Simulation summary

DFT-HSE06 run on Sc2PdAu (Fm-3m) finished: volume = 18.8 Å³ per atom
DFT-PBEsol run on ordered Ta1.5Nb2.5Pt (Amm2) finished: volume = 17.0 Å³ per atom
DFT-r2SCAN run on Ir7Rh2 (P-31m) finished: volume = 14.1 Å³ per atom
MACE-MPA-0 (machine-learned potential) run on TiCu4Al (Cmmm) finished: volume = 13.0 Å³ per atom
DFT-PBEsol run on In3GaAl2P4As2 (Cm) finished: energy of formation = -0.33 eV per atom
DFT-PBEsol run on Hg2Mg2STe2Se (Amm2) finished: lowest optical phonon at the zone centre (negative if imaginary) = 20.12 cm⁻¹
DFT-r2SCAN run on Ta2CuAl (I4/mmm) finished: density of states within about 0.2 eV of the Fermi level = 0.406 states/eV per atom, mean Fermi velocity = 5.493 10⁵ m/s, Drude plasma energy (mean over directions) = 5.425 eV, Drude plasma energy (in the basal plane) = 6.278 eV, resistivity times mean free path, ρλ (mean over directions) = 11.18 10⁻¹⁶ Ω m², resistivity times mean free path, ρλ (in the basal plane) = 8.527 10⁻¹⁶ Ω m²
BEEF-vdW run on BeCd3S2Se2 (R3m) finished: volume = 25.2 Å³ per atom
DFT-r2SCAN run on La2NiZnC (P4/mmm) finished: lattice constant a = 5.395 Å, lattice constant c = 3.630 Å, density = 6.506 g/cm³, mean distance to the nearest neighbour = 2.455 Å
DFT-HSE06 run on Zn8AgAu (P2/m), on the lattice of Ni8AgAu finished: density of states within about 0.2 eV of the Fermi level = 0.201 states/eV per atom
DFT (LDA) run on copper(II) oxide (P42/mmc) finished: volume = 10.3 Å³ per atom [experiment: CuO (C2/c): volume = 9.85 Å³/atom (diffraction)]
MACE-MPA-0 (machine-learned potential) run on Ag2PbBr4 (C2/m) (remark: doubtful: the cell is unstable against strain in DFT) finished: bulk modulus = 14 GPa
DFT-r2SCAN run on ordered Mg0.25Zn0.75O (P-43m), at 4 GPa finished: lattice constant a = 4.519 Å, density = 5.117 g/cm³, mean distance to the nearest neighbour = 1.949 Å, shortest distance from O to its first shell of neighbours = 1.942 Å, longest distance from O to its first shell of neighbours = 1.962 Å, change in volume = -2.562 %
DFT-r2SCAN run on Ag2HgSiSTe3 (Cm) finished: energy of formation = -0.21 eV per atom
optPBE-vdW run on Zr3Te2 (I4/mmm) finished: volume = 26.5 Å³ per atom
PET-MAD-S 1.6 (machine-learned potential) run on ordered In0.8Al0.2Sb (Imm2) finished: bulk modulus = 44 GPa